Computed values

Task: estimate the HSE06 hybrid DFT result for In₃PAs₂(1 0 0) [I4̄m2, tetragonal] (d_slab = 4.3 Å).
Answer: calculated min. direct gap 2.249 eV
Measurements on bulk In3PAs2 (alloy, F-43m) find a band gap of 0.7 eV (0 K, transmission edge and photoluminescence).

Q: What does HSE06 hybrid DFT give for Pb₄SSeTe₂(0 1 0) [C2/m, monoclinic] (d_slab = 8.8 Å)?
A: The calculated min. direct gap is 1.703 eV.

Task: estimate the HSE06 hybrid DFT result for BaCaAsF [P4/nmm].
Answer: calculated min. direct gap 2.433 eV

Q: What does HSE06 hybrid DFT give for YbBr₂(0 1 0) [Pnnm, orthorhombic] (d_slab = 6.8 Å) (remark: 4f levels left out)?
A: The calculated min. direct gap is 5.741 eV.

Q: What does r2SCAN+D3(BJ)-ATM give for the (100) surface of Cd2SSe [Pmmn] (3.9 Å film)?
A: The calculated min. direct gap is 1.335 eV.

Q: What does r2SCAN meta-GGA give for the (010) surface of Ga2S3 [Cm] (5.5 Å film)?
A: The calculated min. direct gap is 1.668 eV.
Measurements on bulk Ga2S3 (Cc) find a band gap of 3.2 eV.

Task: estimate the HSEsol result for CsHg₂GaTe₄(0 0 1) [I222, orthorhombic] (d_slab = 14.1 Å).
Answer: calculated min. direct gap 2.187 eV

Q: What does HSE06 hybrid DFT give for a (100) slab of K₂MgGeSe₄ (approximately 12 Å thick, indexed in the ordered unit cell, with S on the outermost Se sites)?
A: The calculated min. direct gap is 3.369 eV.

Task: estimate the HSE06+D3 result for a nanosheet of Cu₂SnBr₆ [R3̄, rhombohedral] (layer count 3).
Answer: calculated min. direct gap 1.667 eV

Task: estimate the HSE06 hybrid DFT result for the (100) surface of InGaAs2 [P-4m2] (6.2 Å film).
Answer: calculated min. direct gap 1.342 eV
As measured, bulk Ga0.5In0.5As (alloy, F-43m) has a band gap of 0.81 eV.

Q: What does HSE06 hybrid DFT give for zinc-blende BeO(1 1 0) (d_slab = 5.4 Å)?
A: The calculated min. direct gap is 7.226 eV.
Measurements on bulk BeO (P63mc) find a band gap of 10.4 eV.

Task: estimate the HSEsol result for FrAsH(0 1 0) [C2/m, monoclinic] (d_slab = 11.5 Å).
Answer: calculated min. direct gap 0.644 eV

Q: What does HSE06 hybrid DFT give for SrCo₂N₂(1 0 0) [I4/mcm, tetragonal] (d_slab = 6.0 Å)?
A: The calculated min. direct gap is 0.703 eV.

Task: estimate the DFT (PBEsol) result for RbHgTlCl6 [P312].
Answer: calculated min. direct gap 2.093 eV

Q: What does HSE03 give for MgSn₄Te₅(112̄0) [R3̄m, rhombohedral] (d_slab = 6.6 Å)?
A: The calculated min. direct gap is 0.225 eV.

Q: What does HSE06 hybrid DFT give for Ba₄PbAt₄ [C2/m, monoclinic]?
A: The calculated min. direct gap is 0.767 eV.

Q: What does HSE06 hybrid DFT give for the (101) surface of MgLa2P2 [P4/mbm] (10.6 Å film)?
A: The calculated min. direct gap is 0.214 eV.

Task: estimate the optB86b-vdW result for MgCu₂Se₂(112̄0) [R3̄m, rhombohedral] (d_slab = 7.8 Å).
Answer: calculated min. direct gap 0.771 eV

Q: What does HSE06 hybrid DFT give for the (010) surface of NaAuI3 [C2/m] (8.1 Å film)?
A: The calculated min. direct gap is 1.832 eV.

Task: estimate the HSE06 hybrid DFT result for AgGe₂As₃(0 1 0) [Cc, monoclinic] (d_slab = 12.2 Å).
Answer: calculated min. direct gap 0.421 eV

Task: estimate the HSEsol result for the (11-20) surface of In3Al2N4As [R3m] (5.3 Å film).
Answer: calculated min. direct gap 1.187 eV

Task: estimate the r2SCAN+rVV10 result for NaGeP [P6₃mc, hexagonal].
Answer: calculated min. direct gap 1.668 eV

Q: What does DFT (PBEsol) give for a (100) slab of Ba₂Cu₂O₃ (approximately 13 Å thick, indexed in the ordered unit cell, with Sr on the outermost Ba sites)?
A: The calculated min. direct gap is 1.775 eV.

Task: estimate the HSE06 hybrid DFT result for the (110) surface of Ag4SbSe4 [C2/m] (7.4 Å film) (remark: doubtful: the gap is so narrow that the bands may be crossed or inverted).
Answer: calculated min. direct gap 0.151 eV